macedonite (PTO), Sb on the Ti site, under +2% of biaxial strain in the (001) plane, 1 in 8 by DFT-PBEsol (remark: doubtful) -> total spin moment ms of the cell 0.110 μB, largest on-site spin moment 0.022 μB
NNbTa(11-20) slab (space group P3m1), 7.7 Å film by DFT-PBE -> work function Φ 3.63 eV
PtSSe (space group P-3m1), Bi on the Pt site, 1 in 8 by PET-OMat-S (machine-learned potential) (remark: doubtful: it includes the strain energy of another functional's geometry) -> energy of substitution 1.41 eV
HfS3 (hafnium trisulfide) (space group P2_1/m), two-dimensional (2D) nanosheet, 1 layer by optB86b-vdW -> electron affinity 4.99 eV
NaCl-type lithium iodide by DFT-r2SCAN -> volume per atom 27.4 Å^3/atom; vs measured: volume = 27.00 Å³/atom (diffraction)
H2CrO2 (space group Cmc21), sheet, 2 layers by HSEsol (remark: not the ground state) -> largest on-site spin moment 3.055 μB
ordered Mg0.5Cd0.5Se(11-20) slab (space group P3m1), 8.6 Å film by HSEsol -> IP 6.75 eV
TiC (space group R-3m), neutral C vacancy, under +3% of biaxial strain in the (111) plane, 32-atom cell, C-rich by DFT-PBEsol -> formation energy E_f 0.79 eV
NbPZr(001) slab (space group Pnma), 4.1 Å film by DFT-PBEsol -> electronic DOS in a window of about ±0.2 eV centered on the Fermi energy 0.807 states/eV per atom
SnWS2Se2, sheet by optB86b-vdW (remark: doubtful) -> electronic DOS in a window of about ±0.4 eV centered on the Fermi energy 0.350 states/eV per atom
AsGa4N3 (space group P-43m), neutral missing N atom, 32-atom cell by DFT-PBEsol -> average nearest-neighbor outward relaxation at the defect site 0.082 Å, largest displacement of a host atom 0.445 Å
cubic potassium antimonide(110) slab (space group Fm-3m), 5.9 Å film by PET-MAD-S 1.6 (machine-learned potential) -> surface energy σ 0.25 J/m^2
AlAu2, (110) slab, about 9 Å thick, with Be for the outermost Al by DFT (LDA) (remark: doubtful) -> electronic DOS in a window of about ±0.2 eV centered on the Fermi energy 0.309 states/eV per atom
Br4MoO4W (space group Pm), two-dimensional (2D) nanosheet, 2 layers by rev-vdW-DF2 -> electron affinity 6.00 eV
Mo2W (space group Fmmm) by DFT-PBEsol -> electronic DOS in a window of about ±0.2 eV centered on the Fermi energy 0.540 states/eV per atom, average electron speed at the Fermi level 7.777 10⁵ m/s
ordered Hf0.25Ti0.75N (space group P4/mmm), neutral missing Ti atom (site 1 of 2), 32-atom cell by DFT-PBEsol -> average nearest-neighbor outward relaxation at the defect site 0.072 Å, largest displacement of a host atom 0.119 Å
CaSr3 (space group Pm-3m), (111) surface, 6.8 Å film by PW91 -> work function Φ 1.13 eV
AgCo (space group P-6m2) by EAM (force field) -> volume per atom 14.3 Å^3/atom
C2Ca3Sn2Zr3 (space group P-4m2), neutral antisite Sn on the Zr sublattice (site 2 of 2), 30-atom cell by DFT-PBEsol -> average nearest-neighbor outward relaxation at the defect site 0.015 Å, largest displacement of a host atom 0.126 Å
cubic silver(I) oxide(111) slab, 5.4 Å film by WC -> IP 5.35 eV
MoSe4Ta (space group Cm) by SevenNet-l3i5 (machine-learned potential) (remark: doubtful: it includes the strain energy of another functional's geometry) -> E_form -0.72 eV atom⁻¹
rock-salt rubidium bromide (space group Fm-3m) by DFT-PBE -> volume per atom 43.2 Å^3/atom; vs measured: volume = 40.65 Å³/atom (diffraction)
Ge3Si2Sn (space group I-4m2) by DFT-PBE (remark: without LO-TO splitting) -> top zone-centre optical mode 377 1/cm
Al2TaNbO8 (space group Cmmm) by DFT-r2SCAN -> direction-averaged hole mass mh (harmonic mean) 1.633 mₑ, formation energy referenced to the Cmmm phases of AlNbO4 and AlTaO4 0.223 meV/atom